DFT results

We ran PET-OMat-S (machine-learned potential) on RuBi2LaO6 (space group R3) and found that its c11 is 133.0 GPa, its c12 is 130.1 GPa, its c13 is 75.74 GPa, its c33 is 109.7 GPa and its c44 is 27.46 GPa. When GaLiCs2H4F2 (space group C2/m) (+2% uniaxial deformation along [001], cell otherwise fixed) is calculated with DFT-LDA, the strain energy is 1.327 meV/atom and the uniaxial stress (tension positive) is 1.399 GPa. When Co2MgO4 (space group Pmmn) ((100) biaxial strain, ε∥ = -3.6%, ε⊥ = 0) is calculated with r2SCAN meta-GGA, the conduction-band effective mass is 1.20 m_e. We ran DFT (PBE) on Ga8FeEr2 (space group P4/mmm) and found that its unit-cell parameter a is 4.223 Å and its unit-cell parameter c is 11.12 Å. In experiments on Ga8FeEr2 (P4/mmm), a = 4.221, c = 11.05 Å (Ho2CoGa8 type). We ran EAM (force field) on PdPtCo2 (space group P4/mmm) and found that its cell volume per atom is 13 Å³ per atom. When orthorhombic AlYO3 is calculated with DFT (PBE), the calculated smallest direct gap is 5.793 eV. When SnSbBr (space group P3m1) (at the lattice parameters of SnAsBr) is calculated with r2SCAN meta-GGA, the average DOS within approximately ±0.2 eV of the Fermi level is 0.434 states/eV per atom and the average Fermi velocity is 6.099 10⁵ m/s. We ran vdW-DF2 on L12 Cu3Pt and found that its c44 is 54.33 GPa, its Hill-averaged Poisson ratio is 0.358, its polycrystalline longitudinal sound velocity is 3.873 km s⁻¹, its shear sound speed (polycrystalline) is 1.820 km s⁻¹ and its elastic Debye temperature θD is 251.1 K. When beta-Ge3N4 (space group P63/m) (+0.8% uniaxial strain along [0001]) is calculated with DFT (PBE), the conduction-band effective mass is 0.23 m_e. When a sheet of InTe (at the lattice parameters of InSe) is calculated with DFT-LDA, the calculated bandgap is 1.1 eV. When GaInNSb (space group P3m1) is calculated with PBE+D3(BJ) (remark: doubtful), the average Fermi velocity is 3.913 10⁵ m/s. When a sheet of GeSb2Te4 is calculated with HSE06@PBE, the calculated bandgap is 0.7 eV. We ran PET-OMAD-S (machine-learned potential) on CdBeNCl (space group P3m1) and found that its formation energy is -0.3 eV atom⁻¹. When Al2BiTiO6 (space group R3) (+4.5% [11-20]/[1-100] shear strain) is calculated with MACE-MPA-0 (machine-learned potential), the strain energy is 5.070 meV/atom and the stress in shear is 3.372 GPa. We ran DFT (PBE) on BiNaO2 (space group C2/c) and found that its cell volume per atom is 16 Å³ per atom. When it is measured, the volume is 15.60 Å³/atom (diffraction). We ran SevenNet-0 (machine-learned potential) on NiAuSe2 (space group Amm2) and found that its cell volume per atom is 22 Å³ per atom. When RuLiN (space group P63mc) (+1.6% (0001) biaxial strain) is calculated with DFT (PBEsol), the calculated bandgap is 0.3 eV. We ran PBE+D2 on K2VPO6 (space group Fm-3m) (at 9 GPa) and found that its calculated smallest direct gap is 0.637 eV. We ran DFT (PBE) on AgCo (space group Pm-3m) and found that its cell volume per atom is 14 Å³ per atom. When Cu3Ni (space group Pmm2) is calculated with rSCAN, the calculated bandgap is 0.0 eV. Measurements on Cu0.75Ni0.25 (alloy, Fm-3m) find a band gap of 0 eV (metallic, no gap). We ran DFT (PBE) on a sheet of Hf2ZrS6 (-1% biaxial strain in its plane) and found that its electron affinity χ is 5.2 eV. When NiRuTaTi (space group F-43m) (at 2 gigapascals) is calculated with DFT (PBE), the average DOS within approximately ±0.2 eV of the Fermi level is 0.961 states/eV per atom and the average Fermi velocity is 3.364 10⁵ m/s. When CrNb3Ti2N6 (space group P3m1) (under uniaxial strain of +2% in the [11-20] direction) is calculated with DFT (PBEsol), the unit-cell parameter a is 3.026 Å, the unit-cell parameter c is 14.71 Å, the D_calc is 7.183 g/cm^3, the mean nearest-neighbor separation is 2.113 Å, the shortest center-to-vertex distance in the Cr coordination polyhedron is 2.054 Å and the longest Cr bond length in the first coordination shell is 2.084 Å. We ran DFT (PBE) on ordered Mg0.5Zn0.5O (space group P3m1) (+1.5% (0001) biaxial strain) and found that its static εr is 8.